Simulation summary

With vdW-DF2, we obtain for the (100) surface plane of ordered CdS0.2Se0.8 (space group I-4, No. 82) (slab thickness = 14.3 Å) (remark: doubtful: it includes the strain energy of another functional's geometry) a surface energy of 0.65 J/m2.

Calculations on an Ir_Rh center (next to 12 Rh) in TaRh7 intermetallic (space group Fm-3m, No. 225) (1 in every 28 substituted) with DFT (PBEsol) yield a substitution energy of -0.14 eV.

With PET-OMat-S (machine-learned potential), we obtain for ZnCdHgS3 (zinc cadmium mercury sulfide) (space group Cc, No. 9) a shear modulus (Hill average) of 20.79 GPa, a Young's modulus (Hill average) of 55.65 GPa, a highest zone-centre vibration of the computed cell of 295.2 cm⁻¹, an energy of mixing from Cd2HgS3 and Zn2HgS3 in the Cmc21 structure of 2.114 meV/atom, a Poisson's ratio (Hill average) of 0.338 and a longitudinal speed of sound in a polycrystal of 3.961 km/s.

Calculations on Al (aluminium) (space group I4/mmm, No. 139) with EAM (force field) yield a volume of 16.4 Å³/atom. In the lab, Al (Fm-3m) shows a volume of 16.41 Å³/atom (diffraction).

With mBEEF, we obtain for a neutral Bi_Ga center in ZnGaBi intermetallic (space group F-43m, No. 216) (24-atom supercell, referenced to the pure elements) (remark: doubtful: it includes the strain energy of another functional's geometry) a formation energy of 0.43 eV.

With hybrid DFT (HSE06), we obtain for Pt substituting for Pd (site 2 of 2) in D022 TaPd3 (space group I4/mmm) (1 in 27) a substitution energy of -0.51 eV.

With HISS, we obtain for the (010) surface plane of PbSnS2 (lead tin sulfide) (space group C2/m, No. 12) (slab thickness = 6.2 Å) an ionization energy of 4.43 eV.

With DD-PBE0, we obtain for scheelite-type CaMoO4 (space group I41/a) a calculated widest gap near the Fermi level of 5.815 eV and a calculated gap between filled and empty levels of 5.815 eV. As measured, it has a band gap of 3.79 eV (tetragonal scheelite, powder, UV-vis diffuse reflectance).

With hybrid DFT (HSE06), we obtain for ordered Zr0.5Ti0.5O2 (space group I41md, No. 109) a calculated widest gap near the Fermi level of 3.899 eV and a calculated gap between filled and empty levels of 3.899 eV. When Zr0.5Ti0.5O2 (alloy, Pbcn) is measured, the band gap is 3.65 eV (diffuse reflectance at room temperature).

Calculations on Ba2ZrFeO6 (barium zirconium iron oxide) (space group I4/mmm, No. 139) with DFT (PBEsol) yield a density of states within about 0.4 eV of the Fermi level of 0.324 states/eV per atom, a spin polarisation near the Fermi level of -95.30 % and a largest spin moment on one atom of 1.619 μB.

With TM, we obtain for the (11-20) surface plane of AgAuPdSn intermetallic (space group P3m1, No. 156) (slab thickness = 6.2 Å) (remark: doubtful: it includes the strain energy of another functional's geometry) a surface energy of 1.06 J/m2.

Calculations on MgHgZn4Te6 (space group P3m1) with PET-OMAD-S (machine-learned potential) yield a shear modulus (Hill average) of 17.64 GPa, a Young's modulus (Hill average) of 46.72 GPa, an elastic constant C11 of 67.74 GPa, an elastic constant C12 of 34.74 GPa, an elastic constant C13 of 26.98 GPa and an elastic constant C33 of 86.01 GPa.

Calculations on the (11-20) surface plane of Mg2NiO3 (magnesium nickel oxide) (space group P-3m1, No. 164) (slab thickness = 6.0 Å) with HISS yield a largest spin moment on one atom of 1.730 μB.

Calculations on the (100) surface of SrCa2Ga2 (space group P4/mbm) (12.3 Å film) with DFT (r2SCAN) yield a work function of 2.52 eV.

With HSE03, we obtain for a (001)-cut slab of VPd intermetallic (approximately 12 Å thick, with Ni on the outermost Pd sites) a density of states within about 0.2 eV of the Fermi level of 1.048 states/eV per atom.

Calculations on SrAu2AgZn2 intermetallic (space group P-3m1, No. 164) with DFT (PBEsol) yield a lowest optical phonon at the zone centre (negative if imaginary) of 55.81 cm⁻¹.